Calculated properties

formula & space group & experimental value & method & cell volume per atom [A^3/atom] \\
\hline
C15H21BrO2 & P21 & - & r2SCAN+rVV10 & 8.3 \\
Y3Ag4Ga2 & C2/m & - & r2SCAN & 21.5 \\
Ca2Pd2Cu4P5 & I4/mmm & - & r2SCAN & 15.5 \\
SrRhSbO6 & P312 & - & r2SCAN & 14.2 \\
Cu2MnGeTe2S2 & C2 & - & r2SCAN & 23.1 \\
Tl2PaTe3O12 & R-3m & - & r2SCAN & 16.6 \\
Mg3Au2Zn9 & Immm & - & r2SCAN & 16.7 \\
RbLuZnO3 & Cmcm & - & r2SCAN & 16.5 \\
Fe2Co5SiB2 & P4/mbm & - & r2SCAN & 9.8 \\
HfCu5Al7 & Imm2 & - & r2SCAN & 14.1 \\
Nb2NiB2 & Cmmm & - & r2SCAN & 11.3 \\
SrCaF2 & R-3m & - & r2SCAN & 23.0 \\
CeMnON & Pmc21 & - & r2SCAN & 14.5 \\
TaV5Mo6 & Immm & - & r2SCAN & 14.7 \\
SbF3 & Ama2 & volume = 16.76 Å³/atom (diffraction) & r2SCAN+rVV10 & 15.5 \\
Ni6AlSb & P4/mmm & - & r2SCAN & 11.7 \\
K2B10O14(OH)4·H2O & P-1 & volume = 10.44 Å³/atom (100 K, diffraction) & r2SCAN & 10.5 \\
LaBiO2Cl2 & P4mm & - & r2SCAN & 19.2 \\
Mg2NiIn2 & Ibam & - & r2SCAN & 20.3 \\
K2Mg2Ge2O7 & P-31m & - & r2SCAN & 12.2 \\
Sr2Pd5Ge4 & Cmce & - & r2SCAN & 20.0 \\
Mg2Pd3 & P4/mmm & - & r2SCAN & 15.5 \\
Cs2Rb4BiSb & P-6m2 & - & r2SCAN+rVV10 & 51.7 \\
ScMn6Sn6 & P6/mmm & - & r2SCAN & 18.7 \\